DFT results

ordered Sn₀.₂₅Ge₀.₁₂₅Si₀.₆₂₅ (Amm2, orthorhombic); GFN1-xTB (tight binding); shear modulus (Hill average) 30.55 GPa; Young's modulus (Hill average) 81.12 GPa; highest zone-centre vibration of the computed cell 464.6 cm⁻¹; energy of mixing from Ge3Si5 and Sn3Si5 in the Amm2 structure -72.25 meV/atom; Poisson's ratio (Hill average) 0.328; Vickers hardness (empirical estimate) 4.612 GPa
K (elemental potassium) (Im3̄m, cubic); PET-OMAD-S (machine-learned potential); volume 71 Å³/atom [expt.: volume 72.23 Å³/atom (78 K, diffraction)]
ordered KAl₀.₅In₀.₅Te₂ (I4̄2m, tetragonal); DFT-PBE; electron effective mass 0.31 m_e
PdLi₂H₄ (I4/mmm, tetragonal), neutral palladium-on-lithium antisite (PdLi), 28-atom cell, from the pure elements; SevenNet-0 (machine-learned potential); formation energy 0.6 eV
BiInAg₂Li₄(112̄0) (R3m, rhombohedral), 11.6 Å film; PW91; work function 3.8 eV
CoScSi(010) (Pnma, orthorhombic), 5.9 Å film; DFT (LDA); surface energy 2.4 J/m2
phoenicochroite (Pb₂CrO₅), neutral lead-site vacancy (VPb) (3-fold site), 32-atom cell, from the pure elements; DFT (LDA) (remark: doubtful: it includes the strain energy of another functional's geometry); formation energy 4.0 eV
Mg2ZnO3 (Immm); SevenNet-0+D3(BJ) (machine-learned potential); volume 10 Å³/atom
Be₂KBO₃F₂ (R32, rhombohedral), neutral beryllium-site vacancy (VBe), 36-atom cell, from the pure elements; DFT-PBEsol; formation energy 9.9 eV
AgCl (silver monochloride) (P6₃mc, hexagonal), (101̄0) slab, 14.5 Å film; DFT-PBE (remark: doubtful: it includes the strain energy of another functional's geometry); surface energy 0.1 J/m2
rutile tin(IV) oxide (P4₂/mnm, tetragonal), neutral oxygen-site vacancy (VO), 24-atom cell, Sn-rich; DFT (LDA); formation energy 1.7 eV
W3MoS8 (Imm2), Sb substituting for Mo, 1 in 4; r²SCAN+rVV10 (remark: doubtful: the moment doesn't fit the electron count, so bands are partly filled on this k-mesh); net spin moment of the cell 0.779 μB; largest spin moment on one atom 0.096 μB
MoTaSe₄ (P6̄m2, hexagonal), tantalum-site bismuth (BiTa), 1 in 4; DFT-PBEsol; density of states within about 0.4 eV of the Fermi level 0.270 states/eV per atom
AlRhCo(112̄0) (P3m1, trigonal), 5.4 Å film; AM05; density of states within about 0.2 eV of the Fermi level 1.298 states/eV per atom; spin polarisation near the Fermi level -49.12 %; largest spin moment on one atom 1.553 μB
chalcopyrite silver gallium ditelluride; DFT (LDA) (remark: doubtful: it includes the strain energy of another functional's geometry); formation energy -0.2 eV/atom [expt.: formation enthalpy -140.2 kJ/mol]
α-quartz silicon(IV) oxide(0001), 9.1 Å film; PBEsol+D3; electron affinity 4.6 eV [expt.: SiO2 (amorphous): electron affinity 0.9 eV (298 K)]
α-cristobalite germanium(IV) oxide(100), 10.0 Å film; PBEsol+D3(BJ) (remark: doubtful: it includes the strain energy of another functional's geometry); surface energy 0.6 J/m2
SnCu₄As₁₀ (R3m, rhombohedral); AM05; calculated gap between filled and empty levels 0.111 eV
HgSO4 (Pmn21), sheet, 2 layers; PBE+D3(BJ); cleavage energy 0.6 J/m2
ordered CsPbBr₀.₅Cl₂.₅ (I4/mmm, tetragonal); PET-MAD-S 1.6+D3(BJ) (machine-learned potential); formation energy -1.8 eV/atom
In₂Al₄As₅P (Cm, monoclinic); DFT-PBE; density 4.145 g/cm³; mean distance to the nearest neighbour 2.470 Å; lattice constant a 7.152 Å; lattice constant b 12.35 Å; lattice constant c 7.152 Å; β of the conventional cell 109.5 °
ordered GaP₀.₅As₀.₅(100) (Pmn2₁, orthorhombic), 3.9 Å film; HSE06@PBE; ionization potential 5.8 eV
ZrS₃ (zirconium trisulphide), two-dimensional (2D) nanosheet; DFT-PBEsol; ionization potential 5.9 eV
ordered Sn₀.₅Si₀.₅O₂(010) (Cmmm, orthorhombic), 9.7 Å film; PET-OMat-S (machine-learned potential); surface energy 1.2 J/m2